Simulation summary

hybrid DFT (HSE06) run on CrTiSi3C5 (P3m1), +1% biaxial strain in the (0001) plane finished: largest spin moment on one atom = 2.124 μB, energy relative to the unstrained cell = 3.150 meV/atom, mean in-plane stress, positive in tension = 4.513 GPa
optPBE-vdW run on MgBr2 (R-3m, rhombohedral) finished: volume = 27.6 Å³ per atom
DFT-PBEsol run on Ti2AlN (P63/mmc), -0.5% biaxial strain in the (0001) plane (remark: without LO-TO splitting) finished: highest zone-center phonon frequency = 624 cm⁻¹
BLYP run on Sn5Ge4Si (Imm2) finished: volume = 31.8 Å³ per atom
HSE06+BSE run on KNa2PO3S (Cm), -1.5% biaxial strain in the (001) plane finished: binding energy of the lowest direct exciton = 1.141 eV, energy of the lowest bright exciton = 4.948 eV, refractive index at 589 nm with excitons = 1.811
RPA@r2SCAN run on KBC (P63/mmc, hexagonal) finished: formation energy = 0.14 eV per atom
DFT (r2SCAN) run on YPdZnGa2 (I-4m2, tetragonal) finished: resistivity at 300 K = 21.8 μΩ cm
DFT (r2SCAN) run on Sn2Si3 (Cm, monoclinic) finished: mean distance from the Sn site to its 4 nearest neighbours = 2.678 Å
DFT (r2SCAN) run on β-MgAgSb, biaxially strained by +0.75% in the (100) plane finished: volume = 22.4 Å³ per atom [experimental value: unstrained MgAgSb (I-4c2): volume 22.27 Å³/atom (diffraction)]
DFT-PBEsol run on PdNiGe2Si2 (R-3m) finished: elastic constant C33 = 175.0 GPa, elastic constant C44 = 26.02 GPa, Poisson's ratio (Hill average) = 0.414, longitudinal speed of sound in a polycrystal = 5.038 km/s, transverse speed of sound in a polycrystal = 1.931 km/s, elastic Debye temperature = 261.4 K
DFT (r2SCAN) run on Nb2Au (P4/nmm, tetragonal) finished: resistivity at 300 K = 28.8 μΩ cm
DFT-PBEsol run on SnSi8C (R3m, rhombohedral) finished: formation energy = 0.28 eV per atom
PET-OMAD-S (machine-learned potential) run on GaAl2P3 (C2221, orthorhombic) finished: bulk modulus = 81 GPa
HISS run on ramsdellite TiO2 (Pnma), at 10 GPa (remark: without LO-TO splitting) finished: highest zone-center phonon frequency = 965 cm⁻¹ [experimental value: TiO2 (rutile, P42/mnm) at ambient pressure: highest zone-centre phonon 24.78 THz (B2g mode, Raman scattering)]
SCAN0 run on Ba2InAlO5 (Imma, orthorhombic) finished: calculated band gap = 4.30 eV
DFT-PBEsol run on AlGa2PO7 (Cm, monoclinic) finished: lowest optical phonon at the zone centre (negative if imaginary) = 67.82 cm⁻¹, mean electronic relative permittivity = 3.294, long-wavelength refractive index (mean over directions) = 1.815